First-principles data

Crystal  Space group  Case  Method  Remark  Result  observed
AgCuVF6  P42nm  -  PBE+U  -  V/N 13.7 A^3/atom  -
TiSiO4  F-43m  -  DFT (PBE)  -  arithmetic mean of the Voigt and Reuss shear moduli 25.85 GPa; isotropic Young's modulus in the Voigt–Reuss–Hill (VRH) scheme 71.98 GPa; elastic stiffness constant C11 133.8 GPa; elastic stiffness constant C12 99.76 GPa; elastic stiffness constant C44 34.24 GPa  -
Mo7Ru  No. 229  -  DFT (PBEsol)  -  V/N 15.1 A^3/atom  -
KCo2Cd6In3  No. 191  -  DFT (PBE)  -  maximum local spin moment 0.710 μB  -
TaNbTi2Al12  No. 47  -  PET-OMat-S (machine-learned potential)  -  compression modulus 113 GPa  -
TaVO5  No. 107  on the lattice of TaNbO5  DFT (PBE)  doubtful: the gap is so narrow that the bands may be crossed or inverted  computed direct gap Eg,dir 0.120 eV  -
ordered In0.5Sc0.5N  No. 156  -  B3LYP  -  computed direct gap Eg,dir 3.284 eV  -
ScLaAl2O6  No. 164  -  r2SCAN meta-GGA  -  E_form -3.36 eV per atom  -
delta-TaN  No. 225  -  DFT (PBE)  -  electronic density of states near the Fermi level (within about 0.2 eV) 0.384 states/eV per atom; mean carrier speed at the Fermi energy 9.994 10⁵ m/s; arithmetic mean of the Voigt and Reuss shear moduli 105.5 GPa; isotropic Young's modulus in the Voigt–Reuss–Hill (VRH) scheme 286.1 GPa; elastic stiffness constant C11 704.3 GPa; elastic stiffness constant C12 146.2 GPa  TaN (hcp): Young's modulus 575.6 GPa
ZrMoS4  No. 10  -  rev-vdW-DF2  -  E_form -1.15 eV per atom  -
CoSi  No. 62  -  MACE-MPA-0 (machine-learned potential)  -  V/N 11.6 A^3/atom  -
In2Sb2S3Te3  No. 8  -  DFT-LDA  doubtful  hole effective mass (harmonic mean over directions) 0.447 m_e  -
MgInAlO4  R3m  +2% uniaxial strain along [1-100]  r2SCAN meta-GGA  -  computed direct gap Eg,dir 3.213 eV  -
Heusler LuCu2In  No. 225  +1.5% shear strain between [110] and [001]  DFT (PBEsol)  -  electronic density of states near the Fermi level (within about 0.2 eV) 0.329 states/eV per atom; mean carrier speed at the Fermi energy 7.193 10⁵ m/s; E_strained − E_unstrained 0.664 meV atom⁻¹; shearing stress 0.898 GPa  -
diamond-cubic Sn  -  -  DFT (PBE)  -  compression modulus 34 GPa  bulk modulus 42.5 GPa (semiconducting form)
TiFe15Al4  P4/mmm  -  DFT (PBE)  -  net magnetic moment μ 1.64 μB/atom  -
ordered Mg0.75Zn0.25O  No. 156  -  DFT (PBE)  -  electron band mass 0.31 m_e  -
LaAlO3  No. 140  -  MS2  -  electron band mass 0.54 m_e  -
MoReS2Te2  -  2D slab  DFT (PBEsol)  doubtful  work function 3.75 eV  -
PbSi7C8  No. 6  -  DFT-LDA  -  hole effective mass (harmonic mean over directions) 0.617 m_e  -
ZrW2N3  No. 12  -  WC  -  electronic density of states near the Fermi level (within about 0.4 eV) 0.517 states/eV per atom  -
Li2H2SeO5  No. 4  -1.6% uniaxial strain along [001]  DFT (PBEsol)  -  cell parameter a 5.647 Å; cell length b 4.957 Å; c lattice constant 8.313 Å; mass density 2.603 g/cm^3; ⟨dNN⟩ 1.514 Å; smallest first-neighbour distance of hydrogen 0.992 Å  Li2H2SeO5 (P21): a = 5.586, b = 5.009, c = 8.435 Å (single crystal, 100 K, single-crystal X-ray diffraction, on the paper's own axes); unstrained Li2H2SeO5 (monoclinic, P21): density 2.56 g/cm³
WZ GaAs  -  -  DFT (PBE)  -  compression modulus 61 GPa  GaAs (cubic, F-43m): bulk modulus 75 GPa
GaBP2  No. 115  -  AM05  -  elastic stiffness constant C33 224.8 GPa; elastic stiffness constant C44 100.6 GPa; νH 0.206; theoretical Vickers hardness (Hv, empirical model) 12.74 GPa; isotropic aggregate VP 7.776 km/s; transverse wave speed cT in a polycrystalline solid 4.733 km/s  -